First-principles data

| Formula | Space group | System | Theory | Remark | Cell volume per atom [A^3/atom] | observed |
|---|---|---|---|---|---|---|
| BaGaSb | P3m1 | - | PET-OMAD-S (machine-learned potential) | - | 31.1 | - |
| Ga₆HfMg | P4/mmm | - | r2SCAN+D3(BJ) | - | 16.7 | - |
| Ag2Zn | I4/mmm | -1.2% biaxial strain in the (100) plane | DFT (PBEsol) | - | 15.6 | - |
| Hf2S3Te | Pm | - | HSE06+D3(BJ) | - | 23.4 | - |
| NbNi₃ | Fmmm | - | DFT (PBEsol) | - | 11.9 | NbNi3 (Pmmn): volume 12.44 Å³/atom (diffraction) |
| CaNiOS | Cmc2₁ | - | MACE-MPA-0 (machine-learned potential) | - | 17.3 | - |
| CoB | P63/mmc | - | mBEEF | - | 7.9 | CoB (Pnma): volume 7.86 Å³/atom (diffraction) |
| calcite-type cadmium carbonate | - | under an applied pressure of 4.5 GPa | PET-OMAD-S (machine-learned potential) | - | 10.9 | CdCO3 (R-3c) at ambient pressure: volume 11.39 Å³/atom (diffraction) |
| Mo₂Nb₃ | Fmmm | - | SG4 | - | 16.5 | - |
| AlScN2 | C2/m | +1.5% biaxial strain in the (100) plane | r2SCAN-L | - | 10.2 | - |
| layered LiO₂Rh | - | - | DFT-LDA | - | 9.1 | - |
| AlGa3P3As | Pm | - | r2SCAN meta-GGA | - | 20.9 | - |
| ordered Ga₀.₂₅Al₀.₇₅N | R3m | -2% (0001) biaxial strain | r2SCAN meta-GGA | - | 10.3 | - |
| As2Te2Se | P21/m | - | DFT-LDA | - | 26.5 | - |
| AlN₅Sb₄ | R3m | - | PET-OMAD-S (machine-learned potential) | - | 20.1 | - |
| Fe₂MnNi | I4/mmm | +2% (001) biaxial strain | DFT (PBEsol) | doubtful | 10.9 | - |
| Ag2Pb2S3 | C2/m | - | DFT (PBEsol) | - | 23.6 | - |
| GeN₂PV₄ | P-6m2 | - | r2SCAN-L | - | 11.4 | - |
| CuScTe₂ | R3m | - | r2SCAN meta-GGA | - | 26.4 | - |
| ordered In₀.₅Ga₀.₅Sb₀.₂₅As₀.₇₅ | R3m | - | PET-OMat-S (machine-learned potential) | - | 28.3 | - |
| HgMg₂O₃ | Cmcm | - | DFT (PBEsol) | - | 11.4 | - |
| Zr3S5Te | P3m1 | - | BEEF-vdW | - | 26.0 | - |
| CaGe₂PtSi | I4mm | +2.4% (110) biaxial strain | DFT-LDA | - | 18.9 | - |
| CdGeO₄Sn | Pmc2₁ | - | DFT (PBEsol) | - | 13.1 | - |
| GeIrNi | P4/nmm | - | HSE06 hybrid DFT | - | 13.0 | - |
| K4Se3S | P3m1 | - | MS2 | - | 33.4 | - |
| SbOF | R-3m | - | HSE06 hybrid DFT | - | 16.1 | SbOF (Pnma): volume 16.62 Å³/atom (diffraction) |
| InTi | Pmma | - | TM | - | 18.8 | - |
| RuAl2 | Fddd | -3% biaxial strain in the (001) plane | rSCAN | - | 13.1 | - |
| In₃NaP₂Te₂ | P-4m2 | - | r2SCAN+D3(BJ) | - | 30.7 | - |
| PdSbSr | P-6m2 | - | DFT-LDA | - | 25.4 | - |
| AgAuTa | P4/nmm | - | DFT (PBEsol) | - | 17.0 | - |